Volume, by material and method

UCo (I213). Calculations give 15.32 Å³/atom with DFT-r2SCAN, 15.04 Å³/atom with DFT-PBEsol and 15.69 Å³/atom with DFT-PBE. In the lab it is 16.05 Å³/atom (diffraction).

Rb3Au3Cl8 (C2/c). Calculations give 27.51 Å³/atom with r²SCAN+rVV10. Experiment gives 29.27 Å³/atom (diffraction).

ErPt2Sn (P63/mmc). Calculations give 19.79 Å³/atom with DFT-r2SCAN. Experiment gives 19.58 Å³/atom (diffraction).

2H-TaSe2 (P63/mmc). Calculations give 20.83 Å³/atom with DFT (LDA), 22.26 Å³/atom with r²SCAN+D3(BJ) and 23.42 Å³/atom with DFT-r2SCAN. Measurements give 21.58 Å³/atom (diffraction).